compound & symmetry & system & theory & result & experimental value \\
\hline
Mn₃Co₂NiP₃ & Amm2, #38 & - & DFT (PBE) & largest local moment 2.63 Bohr magnetons; μ_0M 0.96 T; spin polarization ratio at the Fermi energy (absolute value) 65 %; energy gain of the FM state over the most stable alternative spin configuration 81 meV per magnetic atom & - \\
WOF₄ & P1̄, #2 & anion: F & r2SCAN+D4 & energy change on hydrolysis to give HF 0.54 eV per H₂O & - \\
cubic Ba₂CaWO₆ & - & - & PBE0 & calculated minimum direct band gap 5.12 eV; density 6.68 g/cc; E_compound − E_competing phases -63 meV per atom & Ba2CaWO6 (I4/m): optical gap = 3.6 eV (at room temperature, from the onset of optical absorption) \\
Ne₂MoS₂ & P3̄m1, #164 & - & HSE06 hybrid DFT & calculated minimum direct band gap 2.14 eV & - \\
Sr2YNbO6 & I4mm & - & r2SCAN meta-GGA & formation energy per atom -3.32 eV atom⁻¹ & - \\
M'-YTaO4 & P2/c & - & r2SCANh & formation energy per atom -3.58 eV atom⁻¹ & formation enthalpy = -2067 kJ/mol (M' monoclinic, powder, 298 K, oxide melt solution calorimetry with literature oxide enthalpies) \\
NaMgVO₄ & R3̄, #148 & - & r2SCAN meta-GGA & bulk modulus 72 GPa & - \\
LiF·2H₂O & Pna2₁, #33 & - & r2SCAN+rVV10 & net spin moment 0.00 μB/atom & - \\